With hybrid DFT (HSE06), we obtain for Sc3AlGa2N6 (C2/m) a computed band gap of 1.5 eV.

With DFT (PBEsol), we obtain for the (100) surface of Pt2GeSi (Pmma) (9.9 Å film) a computed band gap of 0.0 eV.

Calculations on marcasite-type ruthenium diphosphide with r2SCAN+rVV10 yield a computed band gap of 0.6 eV. In the lab, RuP2 (Pnnm) shows an optical gap of 0.8 eV (298 K).

Calculations on ordered In0.75Ga0.25N (R3m) with DFT (r2SCAN) yield a computed band gap of 0.1 eV.

With PBE+D2, we obtain for the (0001) face of 4H-elemental silver (7.0-Å-thick slab) a computed band gap of 0.0 eV. Experiment gives bulk Ag (phase not stated) a band gap of 0 eV (a metal, no gap).

With HSE06@PBE, we obtain for the (100) face of alpha-LiSiNO (7.8-Å-thick slab) a computed band gap of 5.0 eV.

With DFT-LDA, we obtain for cuprite-type argentous oxide (remark: doubtful: the gap is so narrow that the bands may be crossed or inverted) a computed band gap of 0.1 eV. Measurements on Ag2O (Pn-3m) find a band gap of 1.2 eV.

With hybrid DFT (HSE06), we obtain for cubic diamond (carbon) a computed band gap of 5.3 eV. Experimentally, it has a band gap of 5.47 eV (diamond, undoped).

Calculations on YScGeSiO7 (P1) with GW (G0W0@PBEsol) yield a computed band gap of 6.7 eV.

With PBE0@PBE, we obtain for the (100) surface of InAlO3 (C2/m) (6.3 Å film) a computed band gap of 4.9 eV.

With PBEsol+D3, we obtain for the (010) surface of MgCdZn2O4 (Amm2) (11.8 Å film) a computed band gap of 0.0 eV.

With optB88-vdW, we obtain for Hg2GeSe4 (C2) a computed band gap of 0.3 eV. Measurements on Hg2GeSe4 (I-4) find a band gap of 1.17 eV (powder, UV-vis diffuse reflectance).

With HSEsol, we obtain for the (100) surface of MgCdZn3Se5 (Imm2) (6.1 Å film) a computed band gap of 2.6 eV.

With DFT (PBE), we obtain for the (11-20) face of 2H-barium manganite (P6_3/mmc) (11.5-Å-thick slab) (remark: not the ground state) a computed band gap of 0.0 eV.

Calculations on MnFeCl4 (C2/m) with rVV10 yield a computed band gap of 0.0 eV.

With rVV10, we obtain for ScZr3Si4 (Imm2) a computed band gap of 0.0 eV.

With HSEsol, we obtain for a freestanding sheet of WSSe (P-3m1) (1-layer) a computed band gap of 2.4 eV. In experiments on WSSe (P3m1), the optical gap is 1.84 eV (film, 1 layer, photoluminescence band centre).

With HSE06@PBE, we obtain for the (100) face of beta-gallia (C2/m) (12.1-Å-thick slab) a computed band gap of 3.7 eV. Experimentally, bulk Ga2O3 (β, C2/m) has an optical gap of 4.7 eV (single crystal, (100) face, UV transmission).

Calculations on SeS3 (Im-3m) with PW91 yield a computed band gap of 0.0 eV.

Calculations on Na4OBr2 (I4/mmm) with HSE06@PBE yield a computed band gap of 3.8 eV.

Calculations on a freestanding sheet of hexagonal gallium(II) sulfide (4-layer slab) with optB88-vdW yield a computed band gap of 1.8 eV. In experiments on GaS (hexagonal layered, P63/mmc), the optical gap is 3.02 eV (few layers, film, 2 layers, UV-visible absorption spectroscopy).

Calculations on Cs2SnBrCl5 (I4mm) with hybrid DFT (HSE06) yield a computed band gap of 3.5 eV.

Calculations on baddeleyite-type titania with DFT-LDA yield a computed band gap of 2.1 eV. Measurements on TiO2 (phase not stated) find a band gap of 3.0 eV (298 K).

Calculations on the (110) face of AuGaAl (P4mm) (12.9-Å-thick slab) with DFT (PBEsol) yield a computed band gap of 0.0 eV.